Calculated properties

crystal & symmetry & system & experimental value & method & remark & result \\
\hline
InAlPSb & P3m1 & - & - & r2SCAN & doubtful: it includes the strain energy of another functional's geometry & ΔE$_f$ -0.26 eV/atom \\
Ag2YInTe4 & P2221 & 2 + 2 superlattice & - & LDA & - & mass per unit volume 5.879 g/cm^3; mean nearest-neighbour (NN) spacing 2.743 angstrom; lattice constant a 6.433 angstrom; b-axis lattice constant 12.98 angstrom; unit-cell edge length c 6.288 angstrom; mean separation ⟨d⟩ between indium and its 4 closest neighbors 2.777 angstrom \\
InS & - & two-dimensional structure, 180°-twisted bilayer with S in the hollow position & - & HSE06 & - & conduction band minimum below the vacuum level 4.32 eV \\
NbKO$_3$ & Pm-3m, #221 & - & - & GW (G0W0@PBEsol) & - & calculated band gap E$_g$ 2.49 eV \\
AlPtCoTi & Pmmm, #47 & - & - & PBEsol & - & ΔE$_f$ -0.69 eV/atom \\
SnInAgAu & P2/m, #10 & superlattice, 2/2 stacking & - & PBEsol & - & volume 22.1 Å3/atom \\
CoNi$_3$Fe$_3$Mn & Pmm2, #25 & superlattice, 2/2 stacking & - & LDA & doubtful: it includes the strain energy of another functional's geometry & ΔE$_f$ 0.13 eV/atom \\
ordered Mo$_{0.5}$W$_{0.5}$B$_2$ & P-6m2, #187 & superlattice, 2/2 stacking & - & PBEsol & - & DOS within ~0.4 eV of E$_F$ 0.264 states/eV per atom \\
HgCdSTe & P3m1, #156 & - & - & LDA & - & volume 28.7 Å3/atom \\
ScHfN$_2$ & P4/mmm, #123 & superlattice, 1/1 stacking & - & PBE & - & DOS within ~0.4 eV of E$_F$ 0.218 states/eV per atom; arithmetic mean of the Voigt and Reuss shear moduli 175.7 GPa; polycrystalline Young's modulus (Hill) 422.1 GPa; Hill-averaged Poisson ratio 0.201; polycrystalline longitudinal elastic wave velocity v$_l$ 7.209 km/s; transverse sound velocity v$_t$ of the polycrystalline aggregate 4.410 km/s \\
TiSe$_2$ & - & two-dimensional structure, bilayer, parallel stacking, Se over Se & - & PBE+D3(BJ) & - & electron work function 5.34 eV \\
FeBr$_2$ & - & two-dimensional structure, parallel-stacked bilayer with Br directly above non-interfacial Br & - & LDA & - & electron work function 5.26 eV \\
GaAlSc$_2$N$_4$ & P3m1, #156 & superlattice, 2/2 stacking & - & PET-OMAD-S (machine-learned potential) & - & volume 12.5 Å3/atom \\
Pb4C2SnGe & P3m1 & 1 + 1 superlattice & - & PBE & - & DOS within ~0.4 eV of E$_F$ 0.370 states/eV per atom \\
Sr & Fm-3m & - & band gap 0 eV (a metal, no gap) & revPBE+D3(BJ) & - & calculated band gap E$_g$ 0.00 eV \\
Al3AsSb2 & P3m1 & - & - & PBE & - & orientationally averaged effective hole mass (harmonic average) 0.167 m_0 \\
NbTaSi$_2$C$_4$ & P3m1, #156 & superlattice, 2/2 stacking & - & PBEsol & - & ΔE$_f$ 0.11 eV/atom \\
MoS$_2$ & - & two-dimensional structure, 180°-twisted bilayer with S in the hollow position & - & LDA & - & conduction band minimum below the vacuum level 4.43 eV \\
Y$_2$AgRbF$_8$ & P2/m, #10 & superlattice, 1/1 stacking & - & LDA & doubtful & orientationally averaged effective hole mass (harmonic average) 5.438 m_0 \\
Cu$_2$PtNiCo$_4$ & P2/m, #10 & superlattice, 2/2 stacking & - & PBEsol & - & volume 11.4 Å3/atom \\
HfZrTa2Se8 & P2/m & - & - & r2SCAN+D3(BJ) & - & calculated band gap E$_g$ 0.00 eV \\
hcp Co & - & - & ordered moment 1.71 μB (powder, for Co) & PBE & - & DOS within ~0.4 eV of E$_F$ 0.888 states/eV per atom; spin polarization P close to the Fermi level -60.73 %; maximum spin magnetic moment on a single atom 1.628 μ_B \\
Ga$_2$Al$_2$PAs$_2$Sb & Amm2, #38 & superlattice, 1/1 stacking & - & GFN1-xTB (tight binding) & - & volume 23.5 Å3/atom \\
SnS$_2$ & - & two-dimensional structure & - & MS2 & - & E$_{vac}$ − E$_{VBM}$ 7.04 eV \\
MgCdTe2 & P-4m2 & - & - & GLLB-SC & - & calculated band gap E$_g$ 2.70 eV \\
Zn$_2$PI & P3m1, #156 & - & - & PBE+D3(BJ) & - & electron effective mass m* 0.18 m_0 \\
ZrSnSe2S2 & Cmmm & 1 + 1 superlattice & - & PBEsol & - & ΔE$_f$ -0.79 eV/atom \\
SnAgY & P6$_3$mc, #186 & - & - & LDA & - & DOS within ~0.4 eV of E$_F$ 0.209 states/eV per atom \\
ordered Sc$_{0.5}$In$_{0.5}$N & P3m1, #156 & superlattice, 4/4 stacking & - & PBEsol & - & volume 14.4 Å3/atom \\
NbSb$_2$ & C2/m, #12 & - & - & LDA & doubtful: it includes the strain energy of another functional's geometry & ΔE$_f$ -0.33 eV/atom \\
BiNaTeSe & P3m1, #156 & superlattice, 1/1 stacking & - & PBEsol & - & orientationally averaged effective hole mass (harmonic average) 0.312 m_0 \\
LaSrGe$_4$ & P6/mmm, #191 & superlattice, 1/1 stacking & - & PET-OMAD-S (machine-learned potential) & - & arithmetic mean of the Voigt and Reuss shear moduli 12.25 GPa; polycrystalline Young's modulus (Hill) 34.12 GPa; elastic constant C$_{11}$ 74.62 GPa; elastic constant C$_{12}$ 69.65 GPa; elastic constant C$_{13}$ 28.98 GPa; elastic constant C$_{33}$ 78.03 GPa \\